DFT results

formula	symmetry	theory	result	observed
GeSSe	P21/m, monoclinic	LDA	Hill shear modulus 25.55 GPa; Young's modulus (Voigt–Reuss–Hill average) 65.21 GPa; Poisson's ratio from the Hill-averaged bulk and shear moduli 0.276	-
ordered Sn0.5Si0.5	P21, monoclinic	r²SCAN	Hill shear modulus 41.55 GPa; Young's modulus (Voigt–Reuss–Hill average) 99.14 GPa; Poisson's ratio from the Hill-averaged bulk and shear moduli 0.193; empirically estimated Vickers hardness 6.275 GPa; aggregate compressional wave velocity VP 4.658 km/s	-
cubic VN	-	GFN1-xTB (tight binding)	Hill shear modulus 46.58 GPa; Young's modulus (Voigt–Reuss–Hill average) 127.3 GPa; stiffness matrix element C11 209.4 GPa; stiffness matrix element C12 132.9 GPa; stiffness matrix element C44 53.17 GPa; Poisson's ratio from the Hill-averaged bulk and shear moduli 0.366	shear modulus 142 GPa (NaCl type), Young's modulus 380 GPa (cubic, 298 K); VN (Fm-3m): C11 533 GPa (film, line-focus acoustic microscopy), C12 135 GPa (film, line-focus acoustic microscopy), Poisson's ratio 0.256 (film, VRH average of measured elastic constants); VN (cubic, Fm-3m): C44 132 GPa (epitaxial single-crystal film on MgO(001), 2.6 um thick, SAW velocity directional variation)
antiperovskite Ti3TlN	-	r²SCAN	Hill shear modulus 14.55 GPa; Young's modulus (Voigt–Reuss–Hill average) 42.41 GPa; stiffness matrix element C11 168.7 GPa; stiffness matrix element C12 163.3 GPa; stiffness matrix element C44 36.58 GPa; Poisson's ratio from the Hill-averaged bulk and shear moduli 0.457	-